an estimate of Ce³⁺'s light (PBEsol ΔSCF and a learned potential's force constants, scaled to measurement) run on M-type LuTaO4 [C2/c] finished: predicted energy of the 5d–4f luminescence of Ce³⁺ = 2.71 eV
an estimate of Ce³⁺'s light (PBEsol ΔSCF and a learned potential's force constants, scaled to measurement) run on palmierite-type Sr3(PO4)2 finished: predicted energy of the 5d–4f luminescence of Ce³⁺ = 4.33 eV
an estimate of Ce³⁺'s light (PBEsol ΔSCF and a learned potential's force constants, scaled to measurement) run on NaGdS2 [R-3m] finished: predicted energy of the 5d–4f luminescence of Ce³⁺ = 2.35 eV
an estimate of Ce³⁺'s light (r2SCAN+U ΔSCF and a learned potential's force constants, scaled to measurement) run on LiYSiO4 [P21/c] finished: predicted energy of the 5d–4f luminescence of Ce³⁺ = 3.34 eV
an estimate of Ce³⁺'s light (r2SCAN+U ΔSCF and a learned potential's force constants, scaled to measurement) run on SrLaGa3O7 [Cmm2] finished: predicted energy of the 5d–4f luminescence of Ce³⁺ = 3.22 eV
an estimate of Ce³⁺'s light (PBEsol ΔSCF and a learned potential's force constants, scaled to measurement) run on sodalite-type Sr4Al6O12Te finished: predicted energy of the 5d–4f luminescence of Ce³⁺ = 3.71 eV
an estimate of Ce³⁺'s light (r2SCAN+U ΔSCF and a learned potential's force constants, scaled to measurement) run on Gd3CdAlS7 [P63] finished: predicted energy of the 5d–4f luminescence of Ce³⁺ = 2.67 eV